* Mo3O3Cl11 (space group P1, no. 1): r2SCAN+U+rVV10 mean atomic volume 24.1 Å³ per atom
* KVF3 (space group C222_1, no. 20): r2SCAN+rVV10 mean atomic volume 14.1 Å³ per atom [experimental value: KVF3 (Pm-3m): volume 14.10 Å³/atom (diffraction)]
* Li3Mn2FeO6 (space group C2/m, no. 12): r2SCAN+U+rVV10 mean atomic volume 9.0 Å³ per atom
* CsLiTeO4 (space group I-4, no. 82): HSE06 mean atomic volume 20.8 Å³ per atom
* SrCuTeO4 (space group Cc): r2SCAN+rVV10 mean atomic volume 14.7 Å³ per atom
* VOF2 (space group Cc): r2SCAN+U+rVV10 mean atomic volume 11.9 Å³ per atom
* Sr3Fe8Ge2As6 (space group Cmm2): r2SCAN mean atomic volume 20.7 Å³ per atom
* BaGa2SnS6 (space group P1, no. 1): HSEsol mean atomic volume 23.9 Å³ per atom
* KCu3S2 (space group C2/m, no. 12): HSE06 mean atomic volume 18.4 Å³ per atom [experimental value: volume 18.23 Å³/atom (diffraction)]
* BaUO3Br (space group I4mm, no. 107): r2SCAN+rVV10 mean atomic volume 21.2 Å³ per atom
* TcF6 (space group R-3m, no. 166): r2SCAN+rVV10 mean atomic volume 17.4 Å³ per atom
* Sr2Fe2O5 (space group Cmmm, no. 65): HSE06 mean atomic volume 12.9 Å³ per atom [experimental value: Sr2Fe2O5 (Ima2): volume 13.57 Å³/atom (diffraction)]
* K3Ti4F18 (space group R3, no. 146): r2SCAN mean atomic volume 14.9 Å³ per atom
* Sr3Fe2O5Cl2 (space group I4/mmm, no. 139): r2SCAN mean atomic volume 15.5 Å³ per atom [experimental value: volume 15.31 Å³/atom (diffraction)]
* LiAlS2 (space group P4_12_12, no. 92): r2SCAN+rVV10 mean atomic volume 20.2 Å³ per atom
* ErCl3 (space group P6_3/mcm, no. 193): vdW-DF3-opt2 mean atomic volume 29.1 Å³ per atom
* NbTe3 (space group P2_1/m, no. 11): rev-vdW-DF2 mean atomic volume 27.2 Å³ per atom
* Sr6Ac2O9 (space group P-31m, no. 162): r2SCAN mean atomic volume 18.8 Å³ per atom
* Rb2RuTaO6 (space group Fm-3m, no. 225): r2SCAN mean atomic volume 12.7 Å³ per atom
* Ca2Au2Pb (space group P4/mbm, no. 127): r2SCAN mean atomic volume 24.9 Å³ per atom [experimental value: volume 24.72 Å³/atom (293 K, diffraction)]
* YBO3 (space group R-3c, no. 167): r2SCAN mean atomic volume 11.9 Å³ per atom [experimental value: YBO3 (Cmcm): volume 10.89 Å³/atom (diffraction)]
* Ba2S2O7 (space group Pm, no. 6): r2SCANh mean atomic volume 15.5 Å³ per atom
* NaSiAsO5 (space group C2/c): r2SCAN mean atomic volume 10.2 Å³ per atom
* SbAsP2Se6 (space group P1, no. 1): vdW-DF-cx mean atomic volume 24.9 Å³ per atom